Computed values

Calculations on a 2D slab of TiSnSSe3 (space group Cm) (number of layers: 1) with r²SCAN+D3(BJ) yield a formation energy from the elements of -0.8 eV per atom.
With DFT-PBEsol, we obtain for Pb substituting for Ge (site 1 of 2) in Y8Ge5Te (space group I-4) (1 in 10) an energy of substitution of 0.9 eV.
With DFT (r2SCAN), we obtain for Mo2CrRuN4(11-20) surface (space group P3m1) (7.0 Å slab) a surface formation energy of 2.1 J m⁻².
With MACE-MPA-0 (machine-learned potential), we obtain for Ag7In6(10-11) surface (space group R-3m) (9.6 Å slab) a surface formation energy of 0.5 J m⁻².
Calculations on a substitutional bromine impurity at the sulfur site (site 6 of 10) in ZrTi2Sn2S10 (space group P3m1) (site fraction 1/30) with rVV10 (remark: doubtful) yield an energy of substitution of 0.0 eV.
Calculations on AgCdHgBSe4 (space group I-4) with r²SCANh yield an AgHg2BSe4–AgCd2BSe4 mixing energy (I-4 endmembers as reference) of -2.415 meV/atom.
With PET-OMat-S (machine-learned potential), we obtain for SrCaPd2CuGe3 (space group P1) an average volume per atom of 21 Å³ per atom.
With DFT-PBEsol, we obtain for a substitutional lead impurity at the gallium site in Heusler ScPd2Ga (dopant: Pb, 6.25%) a density of electronic states g(E) within roughly 0.4 eV on either side of the Fermi level of 0.517 states/eV per atom.
With DFT (LDA), we obtain for CsK3NiO4 (space group Cm) (remark: doubtful: it includes the strain energy of another functional's geometry) a formation energy from the elements of -1.5 eV per atom.
Calculations on the (100) surface of Sr2Ca2Mg (space group I4/mmm) (6.2 Å film) with DFT-PBEsol yield a vacuum work function of 2.9 eV.
With DFT (r2SCAN), we obtain for a neutral aluminum-on-gallium antisite in ordered In0.125Ga0.75Al0.125N (space group F-43m) (32 atoms per supercell) an average nearest-neighbor outward relaxation at the defect site of -0.053 Å and a greatest distance moved by any host atom of 0.054 Å.
Measurements on bulk V (Im-3m) find a band gap of 0 eV (a metal, no gap). Calculations on vanadium(001) surface (space group Pm-3n) (8.9 Å slab) with hybrid DFT (HSE06) yield a theoretical VBM–CBM gap of 0.0 eV.
With hybrid DFT (HSE06), we obtain for a substitutional gold impurity at the zinc site in Ba2ZnAl2 (space group C2/m) (site fraction 1/7) a density of electronic states g(E) within roughly 0.4 eV on either side of the Fermi level of 0.636 states/eV per atom.
With PET-OMat-S (machine-learned potential), we obtain for a substitutional yttrium impurity at the calcium site in CaCu3O4 (space group Cmmm) (site fraction 1/4) an energy of substitution of -1.7 eV.
With r²SCAN+D3(BJ)-ATM, we obtain for KCaClBr2(110) surface (space group Cmcm) (12.1 Å slab) a theoretical Eg (direct) of 4.809 eV.
Calculations on ordered Hf0.5Zr0.5Pd2In (space group P-6m2) with rev-vdW-DF2 (remark: doubtful: it includes the strain energy of another functional's geometry) yield a formation energy from the elements of -0.6 eV per atom.
With HSE12, we obtain for Fe10Si (space group C2/m) a magnetic moment of 2.5 μ_B/atom.
With hybrid DFT (HSE06), we obtain for LiRuO3(001) surface (space group P2_1/m) (21.3 Å slab) a theoretical VBM–CBM gap of 0.0 eV.
Calculations on In2Ga2N3As (space group Cm) with rMS-RPBEl yield a density of electronic states g(E) within roughly 0.2 eV on either side of the Fermi level of 0.108 states/eV per atom.
Calculations on La5TlSe2S2 (space group Cm) with DFT (r2SCAN) yield an average volume per atom of 29 Å³ per atom.
With hybrid DFT (HSE06), we obtain for NaClF2(10-10) surface (space group R-3m) (5.4 Å slab) a theoretical VBM–CBM gap of 3.8 eV.
With AM05, we obtain for the neutral zirconium vacancy in Zr3RhCu2Al3 (space group P31m) (27 atoms per supercell) a density of electronic states g(E) within roughly 0.4 eV on either side of the Fermi level of 0.777 states/eV per atom.
Calculations on Hf4VN4(100) surface (space group I4/m) (13.8 Å slab) with DFT-PBEsol yield a surface formation energy of 2.2 J m⁻².
With DFT (r2SCAN), we obtain for Y2Al3 (space group Cmcm) an average volume per atom of 22 Å³ per atom.
Calculations on a neutral phosphorus-on-arsenic antisite (site 2 of 3) in Ga5Al2PAs6 (space group I-4m2) (28 atoms per supercell) with DFT-PBEsol yield an average nearest-neighbor outward relaxation at the defect site of -0.062 Å and a greatest distance moved by any host atom of 0.063 Å.
Calculations on TaRh3(0001) surface (space group R-3m) (11.0 Å slab) with DFT (r2SCAN) yield a surface formation energy of 2.5 J m⁻².
With mBEEF, we obtain for a 2D slab of TiSnPt2Se8 (space group Cm) (layer count 2) an E_vac − E_CBM of 5.0 eV.
Calculations on a neutral hydrogen interstitial in YPtZnAl2 (space group I4mm) (25-atom simulation cell, with respect to the elemental phases) with TM (remark: doubtful: it includes the strain energy of another functional's geometry) yield a ΔEf of 0.2 eV.
Calculations on ordered Na0.625Li0.375 (space group Im-3m) with hybrid DFT (HSE06) yield an average volume per atom of 31 Å³ per atom.
Calculations on a substitutional gold impurity at the mercury site in Ag2HgSnSSe3 (space group Cm) (site fraction 1/4) with DFT (LDA) yield a theoretical E_LUMO − E_HOMO of 0.000 eV.
With PBEsol+D3, we obtain for the (100) surface of MgZn2Se3 (space group I-4m2) (4.0 Å film) an E_vac − E_CBM of 3.3 eV.
Calculations on a (001) thin film of RhPtPd4 (thickness: approx. 13 Å, indexing: ordered cell, substitution: Cu for outermost Pd) with hybrid DFT (HSE06) yield a theoretical VBM–CBM gap of 0.0 eV.